rhombohedral ScInO3 (R32) (at 2 GPa) was studied in DFT (LDA), where its calculated Eg^dir equals 3.148 eV. Within DFT-PBE, rhombohedral Li2TiWO6 (R3) is found to have a ΔEf of -2.5 eV atom⁻¹. Within MACE-MPA-0 (machine-learned potential), rhombohedral K4CdP2 (R-3m) (+1% uniaxial strain along [0001]) is found to have a cell volume per atom of 36 Å³/atom. Within PET-OMAD-S (machine-learned potential), W2MoSi4Ge2 (C2) (-1.2% biaxial strain in the (001) plane) is found to have a strain energy of 4.617 meV/atom and an avg. in-plane stress (+ = tension) of -4.599 GPa. In experiments on Si0.5Ge0.5 (diamond-type random alloy, Fd-3m), the highest zone-centre phonon is 490 cm⁻¹ (film, 300 K, Raman scattering). Within GFN1-xTB (tight binding), wurtzite SiGe (P63mc) (-0.8% biaxial strain in the (0001) plane) (remark: without LO-TO splitting) is found to have a top zone-centre optical mode of 342 cm-1. Within DFT-PBE, rhombohedral AgFeC2O6 (R-3) (remark: not the ground state) is found to have a cell volume per atom of 11 Å³/atom. tetragonal Na5PH2 (P4/mmm) was studied in HSE06@PBE, where its calculated band gap equals 1.1 eV. Within DFT (LDA), tetragonal Ba2F2ClI (P4mm) (+1% uniaxial strain along [110], other dimensions held) is found to have a strain energy of 0.645 meV/atom and a uniaxial stress (+ tensile, − compressive) of 0.815 GPa. Experimentally, LiAlO2 (P41212) has a volume of 10.43 Å³/atom (345 K, diffraction). hexagonal lithium metaaluminate (LiAlO2) (P63/mmc) was studied in rigid-ion Morse (force field), where its cell volume per atom equals 10 Å³/atom. Experiment gives CsPbF3 (R3c) a volume of 21.84 Å³/atom (diffraction). Within DFT-PBEsol, CsPbF3 (R3c) is found to have a cell volume per atom of 22 Å³/atom. Within DFT (r2SCAN), HfZrTa2O8 (Pm) is found to have an electronic DOS in a window of about ±0.4 eV centered on the Fermi energy of 0.402 states/eV per atom. Experiment gives LaMnAsO (P4/nmm) at ambient pressure a band gap of 1.0 eV (approximate). Within hybrid DFT (HSE06), ZrCuSiAs-type LaMnAsO (P4/nmm) (at 4 GPa) is found to have a calculated band gap of 1.7 eV. tetragonal GeZr2TiO8 (P-4m2) was studied in DFT (r2SCAN) (remark: doubtful: it includes the strain energy of another functional's geometry), where its ΔEf equals -3.0 eV atom⁻¹. rock salt lanthanum monoantimonide (+0.5% biaxial strain in the (001) plane) was studied in DFT-PBE, where its crystal density equals 6.119 g/cc, its average nearest-neighbor distance equals 3.269 Å, its minimum first-shell coordination distance d_min of Sb equals 3.269 Å, its maximum first-shell bond length around antimony equals 3.289 Å and its (001) out-of-plane strain equals -0.121 %. trigonal TiMoN2 (P-3m1) was studied in DFT-PBEsol, where its average electron speed at the Fermi level equals 3.708 10⁵ m/s. Within SCAN, simple cubic arsenic is found to have an average electron speed at the Fermi level of 16.87 10⁵ m/s.